DFT results

O₆RuSr₂Zn [#12], Hg(Zn), substitution level 1/4 by GGA-PBEsol => N(E) within ~0.4 eV of EF 0.393 states/eV per atom, degree of spin polarisation around EF 65.49 %, total magnetic moment per cell 7.999 μ_B, highest spin moment of any atom 1.062 μ_B
Ba₂BiO₆Sn [#225], V(Ba)×, 40 atoms per supercell, pure elements as reference by TM (remark: doubtful: it includes the strain energy of another functional's geometry) => defect formation energy 6.7 eV
As₂Bi₃SbY₆ [#2], V(Y)× (next to 2 As, 3 Bi and 1 Sb), 36-atom supercell by r2SCAN+D3(BJ) => N(E) within ~0.4 eV of EF 0.259 states/eV per atom
As₃Ga₂In [#115], Be(Ga) (site 2 of 3), substitution level 1/8 by HSE => calculated widest band gap in the vicinity of the Fermi level 0.904 eV, calculated ε(lowest unoccupied) − ε(highest occupied) 0.000 eV
Rh₂Sn [#62], (110) face, 8.4 Å thick film by GGA-PBEsol => surface energy 1.9 J/m2
Mo₃S₆Se₂V [#6], Se(S)× (site 2 of 6), 24-atom supercell by OFR2 => N(E) within ~0.4 eV of EF 0.331 states/eV per atom
NbNiSi [#129], Ge(Si), substitution level 1/8 by HSE (remark: doubtful: it includes the strain energy of another functional's geometry) => ΔE_sub 0.7 eV
Ti3MoNi2 [P4/mmm], (110) surface, 8.7 Å film by r2SCAN+rVV10 => N(E) within ~0.2 eV of EF 1.144 states/eV per atom
O₈Pb₂TeU [#14], (001) face, 4.0 Å thick film by r²SCAN => electron affinity χ 4.1 eV
Ag₂BaGa₂Mg₂ [#166], (101̄1) face, 11.6 Å thick film by GGA-PBEsol => electron work function 3.5 eV
Au3Ag2In [P-6m2], (11-20) surface, 7.4 Å film by HSE12s => electron work function 4.4 eV
AuIn₄Pd [#123], (101) face, 14.9 Å thick film by HSE => N(E) within ~0.2 eV of EF 0.371 states/eV per atom
AgAlCd₂S₄ [#121] by DFT-LDA (remark: doubtful: it includes the strain energy of another functional's geometry) => formation energy per atom -0.8 eV per atom
Ru9Zn7Sb8 [Fm-3m], In substituting for Zn (8-fold site), 1 in 7 by r²SCAN => a 12.00 Å, average distance from the impurity site to the 8 nearest atoms 2.611 Å, ΔV/V (per-atom volumes) 2.335 %
CaMg₂Pd₉ [#123], Zn(Mg), substitution level 1/4 by PET-OMat-S (machine-learned potential) => ΔE_sub 0.7 eV
Br₄Cs₂F₂Ta [#12], V(F)×, 36-atom supercell by vdW-DF2 => N(E) within ~0.4 eV of EF 0.392 states/eV per atom
NbMo [P4/nmm], (100) surface, 9.0 Å film by DFT-LDA (remark: doubtful) => N(E) within ~0.2 eV of EF 0.944 states/eV per atom
NNi₂Sn₂Sr₂ [#12], (010) face, 6.2 Å thick film by r2SCAN+rVV10 => N(E) within ~0.2 eV of EF 0.521 states/eV per atom
InIrMgZr [#216], (110) face, 9.3 Å thick film by GGA-PBEsol => electron work function 3.9 eV
ordered InSe₀.₇₅S₀.₂₅, V(In)× (site 3 of 8) in a sheet, 32-atom supercell by PBEsol+D3 (remark: doubtful) => electron work function 5.5 eV
RhAsS [P213], (001) surface, 14.4 Å film by sX-LDA => VBM depth below vacuum 5.5 eV
Bi₃InSb₂Te₉, V(Te)× (site 2 of 9) in a sheet, 30 atoms per supercell, pure elements as reference by MS1 (remark: doubtful: it includes the strain energy of another functional's geometry) => defect formation energy 1.5 eV
ordered Mg₀.₂₅Zn₀.₇₅O [#11] by r²SCAN => calculated widest band gap in the vicinity of the Fermi level 2.278 eV, calculated ε(lowest unoccupied) − ε(highest occupied) 2.278 eV; vs experimental value: Mg0.25Zn0.75O (alloy, P63mc): band gap 3.83 eV (film, optical absorption)
ordered PuSe₀.₂₅S₀.₇₅ [#221], V(Se)×, 32-atom supercell by HSEsol => total magnetic moment per cell 96.02 μ_B, highest spin moment of any atom 5.195 μ_B